Computed values

With HSE06@PBE, we obtain for LaYAl2S6 [R32] (+2.4% biaxial strain in the (0001) plane) a calculated lowest direct bandgap of 2.404 eV.

With PET-OMAD-S (machine-learned potential), we obtain for Sc₄Ga₃PN₈ [Pm] a heat of formation of -1.06 eV per atom.

Calculations on ordered AgI₀.₅Br₀.₅ [Imma] with GFN1-xTB (tight binding) yield an atomic volume of 27.0 Å³/atom.

With LAK, we obtain for Ba₂SrTi₃O₉ [P4mm] ((100) plane strained biaxially by +3%) a calculated bandgap of 2.40 eV.

Calculations on TiTa₂NbC₄ [P2/m] ((001) in-plane biaxial strain of +1.5%, no out-of-plane cell relaxation) with r2SCAN yield a D(E) averaged from about 0.2 eV below to about 0.2 eV above E_F of 0.340 states/eV per atom, a strain energy E_s of 10.86 meV/atom and a direction-averaged in-plane stress σ_ip (positive for tension) of 10.44 GPa.

With PBE, we obtain for B2 cesium hydride (+0.75% shear, axes [110] and [001]) a mean nearest-neighbor separation of 3.330 Å, a min. Cs–1NN distance of 3.330 Å and a longest Cs bond length in the first coordination shell of 3.353 Å.

Calculations on Ag2CuAl [P3m1] (at 2.5 GPa) with r2SCAN yield an atomic volume of 15.0 Å³/atom.

With GW (G0W0@PBE), we obtain for BeZnTe₂ [P3m1] a calculated bandgap of 2.57 eV.

With rev-vdW-DF2, we obtain for antimony triiodide (SbI₃) [P6₃] (-3.6% strain along [112̄0], no Poisson relaxation) an effective mass of electrons of 0.42 m₀.

With LDA, we obtain for CuZn₃O₄ [C2/m] ((001) plane strained biaxially by -1.5%) a lattice parameter along the a axis of 9.701 Å, a unit cell dimension b of 2.851 Å, a cell parameter along the c axis of 5.405 Å, a density of 7.221 g/cm3, a mean nearest-neighbor separation of 2.001 Å and a min. Cu–1NN distance of 1.964 Å.

With bond-order (force field), we obtain for ordered CdSe₀.₅Te₀.₅ [R3m] ((0001) plane strained biaxially by +1%) an atomic volume of 31.0 Å³/atom.

With r2SCAN, we obtain for K₂NiAs₂O₇ [P2₁2₁2] a total magnetic moment per atom of 0.17 μ_B/atom.

With PET-OMAD-S+D3(BJ) (machine-learned potential), we obtain for ordered Cd₀.₂Hg₀.₄Zn₀.₄Te [Imm2] (+1.5% [100] uniaxial strain) a softest optical mode frequency at q = 0 (negative if unstable) of 10.99 cm⁻¹.

With PBE, we obtain for B2 cobalt aluminide [Pm3̄m] (+1% [111] uniaxial strain) an atomic volume of 11.7 Å³/atom.

With r2SCAN, we obtain for CdMnSe₂ [Cm] an effective mass of electrons of 0.18 m₀.

With r2SCAN+D4, we obtain for ordered Rb₀.₅K₀.₅CaF₃ [Fm3̄m] (+3% [001] uniaxial strain) (remark: doubtful) a hole conductivity effective mass (directional harmonic mean) of 3.776 m₀.

Calculations on NiCoPd [I4mm] with PBE yield a density of 9.915 g/cm3, a mean nearest-neighbor separation of 2.515 Å, a lattice parameter along the a axis of 2.639 Å, a cell parameter along the c axis of 10.78 Å and an average distance from the Ni site to its 4 nearest neighbors of 2.453 Å.

With PBE+D3(BJ), we obtain for Al₃PAs₂ [I4̄m2] (+1.5% [100] uniaxial strain) a strain energy E_s of 1.744 meV/atom and a uniaxial stress (tension positive) of 1.684 GPa.

Calculations on barium iron niobate (Ba₂FeNbO₆) [P4/mmm] (P4/mmm chemical order, 33% hetero-pairs) with PBEsol yield a lattice parameter along the a axis of 3.993 Å, a cell parameter along the c axis of 8.243 Å, a density of 6.563 g/cm3 and a mean nearest-neighbor separation of 2.138 Å.

With PBE, we obtain for PdCo₅ [P6̄m2] a D(E) averaged from about 0.2 eV below to about 0.2 eV above E_F of 0.944 states/eV per atom, a spin polarisation near the Fermi level of -66.07 % and a highest spin moment of any atom of 1.768 μ_B.

With HSE06@PBE, we obtain for beta-germanium nitride [P6₃/m] a calculated lowest direct bandgap of 3.128 eV.

Calculations on lanthanum lutetium oxide (LaLuO₃) [P3m1] (at 8 GPa) with PBE0@PBE yield a calculated bandgap of 6.80 eV. Measurements on LaLuO3 (perovskite, Pnma) at ambient pressure find an optical gap of 5.6 eV.

Calculations on rutile titanium dioxide [P4₂/mnm] ((001) plane strained biaxially by +0.5%) with GW (G0W0@PBEsol) yield a calculated bandgap of 3.21 eV. When unstrained TiO2 (rutile, P42/mnm) is measured, the band gap is 3.0 eV (direct).

Calculations on HfSnO₄ [P2/c] ((010) plane strained biaxially by -3.6%) with PBE yield a lattice parameter along the a axis of 5.478 Å, a unit cell dimension b of 5.924 Å, a cell parameter along the c axis of 5.807 Å, a density of 7.248 g/cm3, a mean nearest-neighbor separation of 2.058 Å and a min. Hf–1NN distance of 2.047 Å.

With HSEsol, we obtain for cubic SrTiO3 [Pm-3m] (-3.6% biaxial strain in the (110) plane) a calculated lowest direct bandgap of 3.287 eV. Experimentally, unstrained SrTiO3 (Pm-3m) has a smallest direct gap of 3.85 eV (spectroscopic ellipsometry at room temperature).

Calculations on wurtzite LiBr [P63mc] with r2SCAN yield a calculated lowest direct bandgap of 5.557 eV. In the lab, LiBr (Fm-3m) shows a band gap of 7.6 eV.

Calculations on ordered Mg₀.₅Zn₀.₅Se₀.₅Te₀.₅ [Pmm2] ((001) in-plane biaxial strain of +1.5%, no out-of-plane cell relaxation) with WC yield a softest optical mode frequency at q = 0 (negative if unstable) of 60.09 cm⁻¹.

With PET-OMat-S+D3(BJ) (machine-learned potential), we obtain for ordered In₀.₅Ga₀.₅Sb [P3m1] ((0001) plane strained biaxially by +1%) a strain energy E_s of 1.803 meV/atom and a direction-averaged in-plane stress σ_ip (positive for tension) of 0.891 GPa.

With PBEsol, we obtain for Sc₄InBN₆ [P3m1] a calculated bandgap of 0.99 eV.

With PET-OMAD-S (machine-learned potential), we obtain for ordered Ga₀.₅Al₀.₅P₀.₂₅As₀.₇₅ [P4̄m2] ((001) in-plane biaxial strain of +1%, no out-of-plane cell relaxation) a strain energy E_s of 2.116 meV/atom and a direction-averaged in-plane stress σ_ip (positive for tension) of 1.497 GPa.

With PBEsol, we obtain for Y₂Sc₂AlN₅ [R3m] a lattice parameter along the a axis of 3.232 Å, a cell parameter along the c axis of 39.28 Å, a density of 5.114 g/cm3 and a mean nearest-neighbor separation of 2.260 Å.

With PBEsol, we obtain for HfZr₂NbO₈ [R3̄m] (remark: doubtful) a D(E) averaged from about 0.4 eV below to about 0.4 eV above E_F of 0.318 states/eV per atom.